monoclinic Ni₂Ir₂Cu [C2/m] by r2SCAN+rVV10 → mean imaginary relative permittivity ε″ due to interband transitions in the 800–2500 nm range 64.8, average C_abs/V of a small sphere in water (λ = 700–1350 nm) 2.7 μm² per μm³, average C_abs/V of a small sphere in water (λ = 400–700 nm) 9.1 μm² per μm³
BeSiO3 [C222] by r2SCAN → volume per atom 9.1 Å3/atom
AlTaO4 [I41md], temperature: 300 by Boltzmann equation in r2SCAN → κl,avg (300 K, phonon BTE, r2SCAN) 10.91 W/m·K, lowest directional κL at 300 K (r2SCAN, phonon BTE) 10.66 W/m·K, lattice thermal conductivity anisotropy ratio κ_max/κ_min at 300 K (BTE, r2SCAN) 1.04, average phonon broadening relative to mode frequency at 300 K from the BTE with the r2SCAN functional 1.88 %, off-diagonal share of the lattice thermal conductivity at 300 K from r2SCAN Boltzmann transport 4.37 %; vs experimental value: AlTaO4 (C2/m): thermal conductivity = 3.9 W/(m K) (polycrystal, 94.5% dense, 298 K, laser flash with DSC heat capacity)
trigonal NaLiTe₆ [P3m1], (01-12) surface by r2SCAN+rVV10 → specific surface energy 0.44 J m-2